crystal  space group  method  remark  calculated band-gap energy [eV]  expt.
Y2GeI2  R-3m  HSE06 hybrid DFT  -  0.6  -
PdBe3Al2  R-3m  r2SCAN meta-GGA  -  0.0  -
CsCl-type RbH  -  HSE06 hybrid DFT  -  3.4  RbH (Fm-3m): optical gap 4.91 eV (at an unstated temperature, by optical transmission)
YCuS2  Pnma  HSE06 hybrid DFT  -  2.6  -
Er4ReHO3(C2O4)2(HPO3)3·8H2O  P1  HSE06 hybrid DFT  4f levels left out  2.4  -
WOS2  P42_12  HSE06 hybrid DFT  -  1.0  -
Zn2ZrON2  R3m  HSE06+D3  -  2.9  -
LaOS  Cmce  G0W0 with spin-orbit coupling  -  3.2  optical gap 2.56 eV (the onset of absorption within the sulphur pairs, at an unstated temperature, by diffuse reflectance, on a powder)